Q: What does PBE+D3(BJ) give for a GaBP2(11-20) slab (space group P3m1) (7.0 Å film)?
A: The electron affinity is 4.27 eV.

Task: estimate the PBE+D3(BJ) result for P substituting for S in Ga2SeS (space group P63mc) (under -1.5% of biaxial strain in the (0001) plane, 1 in 8) (remark: doubtful: the moment doesn't fit the electron count, so bands are partly filled on this k-mesh).
Answer: total spin magnetic moment of the cell 0.556 μ_B and largest single-site spin moment (m_max) 0.064 μ_B

Q: What does GGA-PBE give for the (110) surface of ZnTe (space group F-43m) (13.1 Å film)?
A: The calculated Eg is 1.56 eV.
In experiments on bulk ZnTe (F-43m), the band gap is 2.39 eV (2 K).

Q: What does DFT-LDA give for a CoAuSi4(11-20) slab (space group R-3m) (5.9 Å film) (remark: doubtful: it includes the strain energy of another functional's geometry)?
A: The surface energy γ is 1.36 J/m2.

Q: What does GGA-PBEsol give for AgZn (space group R-3m)?
A: The mean atomic volume is 15.3 A^3/atom.
In the lab, AgZn (Pm-3m) shows a volume of 15.72 Å³/atom (diffraction).

Q: What does MACE-MPA-0 (machine-learned potential) give for carbon on the nitrogen site (C_N) (site 2 of 6) in ordered In0.5Sc0.5N (space group Cm) (1 in 18)?
A: The substitution energy is 2.18 eV.

Task: estimate the GGA-PBEsol result for monoclinic indium germanate.
Answer: ρ 5.644 g/cm3, average nearest-neighbor distance 1.823 Å, unit-cell parameter a 6.659 Å, b-axis length 8.870 Å, length of lattice vector c 4.961 Å and lattice angle β of the conventional cell 102.1 deg
In experiments on it, a = 6.647, b = 8.773, c = 4.918 Å (300 K, X-ray diffraction, on the paper's own axes).

Q: What does r²SCAN give for a MoAlSi(0001) slab (space group P3_212) (6.6 Å film) (remark: doubtful: it includes the strain energy of another functional's geometry)?
A: The surface energy γ is 2.21 J/m2.

Q: What does GGA-PBE give for a neutral zinc interstitial (Zn_i) in Mg2ZnS3 (space group Immm) (30-atom cell)?
A: The maximum host-atom displacement is 1.100 Å.

Task: estimate the MACE-MPA-0 (machine-learned potential) result for ordered In0.5Ga0.5Bi (space group P-4m2).
Answer: E_f 0.02 eV/atom

Task: estimate the PBE+D3(BJ) result for a neutral hydrogen interstitial (H_i) in Si2CO6 (space group C2) (36-atom cell, from the pure elements) (remark: doubtful: it includes the strain energy of another functional's geometry).
Answer: formation enthalpy 2.23 eV

Q: What does optB88-vdW give for a TeSe(110) slab (space group P4/mmm) (14.3 Å film)?
A: The surface energy γ is 0.34 J/m2.

Q: What does GGA-PBEsol give for arsenic on the tellurium site (As_Te) in Cd3Se2Te (space group P3m1) (1 in 4) (remark: doubtful: the moment doesn't fit the electron count, so bands are partly filled on this k-mesh)?
A: The total spin magnetic moment of the cell is 0.555 μ_B and the largest single-site spin moment (m_max) is 0.108 μ_B.

Task: estimate the GGA-PBEsol result for lead on the lithium site (Pb_Li) in NaLiAg2Cl4 (space group Pmm2) (1 in 4).
Answer: unit-cell parameter a 4.006 Å, b-axis length 5.446 Å, length of lattice vector c 7.567 Å, average bond length at the dopant site (6 nearest neighbors) 2.971 Å and volume change per atom 3.864 %

Task: estimate the GGA-PBEsol result for a neutral Mo vacancy in Mo2GaC MAX phase (space group P63/mmc) (32-atom cell, from the pure elements).
Answer: formation enthalpy 1.42 eV

Q: What does RPBE give for TiCo (space group P4/mmm) (remark: doubtful: the cell and its end members may not have kept one structure)?
A: The enthalpy of mixing ΔH_mix with respect to pure Fm-3m titanium and Fm-3m cobalt is -421.1 meV/atom.

Task: estimate the GGA-PBE result for a TaNbAsP(010) slab (space group Pc) (4.8 Å film).
Answer: average nearest-neighbor distance 2.530 Å, slab thickness between the outermost nuclei 4.112 Å and minimum interatomic distance 2.442 Å

Q: What does MACE-MPA-0+D3(BJ) (machine-learned potential) give for phosphorus on the sulfur site (P_S) in In2Ga2SSe3 (space group P3m1) (1 in 4)?
A: The substitution energy is 1.19 eV.

Q: What does PBE+D3(BJ) give for GaAlTe2 (space group P3m1) (remark: without LO-TO splitting)?
A: The highest-frequency Γ mode without LO–TO splitting is 389 cm-1.

Task: estimate the MACE-MPA-0+D3(BJ) (machine-learned potential) result for GeO2 (germanium oxide) (space group P6_3/mmc).
Answer: mean atomic volume 21.2 A^3/atom
In the lab, GeO2 (P42/mnm) shows a volume of 9.26 Å³/atom (diffraction).

Task: estimate the AM05 result for iron on the nickel site (Fe_Ni) (6-fold site) in LaNiZn (space group P31m) (1 in 9).
Answer: DOS near EF (about ±0.4 eV) 0.723 states/eV per atom, spin polarisation in the vicinity of the Fermi level -5.76 %, total spin magnetic moment of the cell 1.582 μ_B and largest single-site spin moment (m_max) 1.909 μ_B

Q: What does GGA-PBEsol give for a 2H-aluminium phosphide(10-10) slab (16.7 Å film)?
A: The ionization energy is 5.70 eV.

Q: What does GGA-PBEsol give for Cu3Au-type HfRh3?
A: The DOS near EF (about ±0.4 eV) is 0.886 states/eV per atom.

Q: What does PBEsol+D3 give for sulfur on the chlorine site (S_Cl) in K3BaSe2Cl (space group P4/mmm) (1 in 4) (remark: doubtful: it includes the strain energy of another functional's geometry)?
A: The substitution energy is 2.22 eV.

Task: estimate the HSEsol result for an ordered Sc0.8Al0.2N(010) slab (space group Immm) (8.9 Å film).
Answer: calculated Eg 1.39 eV

Q: What does PBE0 give for Hf2ZrSnSi4O16 (space group P-4m2) (remark: doubtful: it includes the strain energy of another functional's geometry)?
A: The excess enthalpy over a mechanical mixture of I-4m2 HfSnSi2O8 and I-4m2 HfZrSi2O8 is 0.283 meV/atom.

Q: What does r²SCAN give for gallium on the silicon site (Ga_Si) (site 2 of 3) in V2Si3C5 (space group P3m1) (1 in 12)?
A: The DOS near EF (about ±0.4 eV) is 0.333 states/eV per atom.

Task: estimate the GGA-PBEsol result for ordered Hf0.5Zr0.5N (space group P-3m1).
Answer: unit-cell parameter a 3.198 Å and length of lattice vector c 15.67 Å

Task: estimate the PBE+D3(BJ) result for InSbSe3 (space group R3m).
Answer: second-order elastic constant C33 41.72 GPa, second-order elastic constant C44 12.89 GPa, isotropic Poisson ratio (VRH) 0.304 and hole eff. mass (directional harmonic avg.) 0.380 m₀

Task: estimate the PET-OMat-S (machine-learned potential) result for AuCuSn2 (space group P-6m2).
Answer: isotropic shear modulus μ (Hill approximation) 24.48 GPa, E_Hill 65.89 GPa, second-order elastic constant C11 95.07 GPa, second-order elastic constant C12 59.81 GPa, second-order elastic constant C13 51.09 GPa and second-order elastic constant C33 130.5 GPa

Q: What does GGA-PBEsol give for the (10-10) surface of CaGa2 (space group P63/mmc) (15.3 Å film)?
A: The WF is 4.56 eV.

Task: estimate the PBE+D3(BJ) result for an isolated sheet of WMoS2Se2 (space group Pm) (2 layers) (remark: doubtful).
Answer: ionization energy 5.77 eV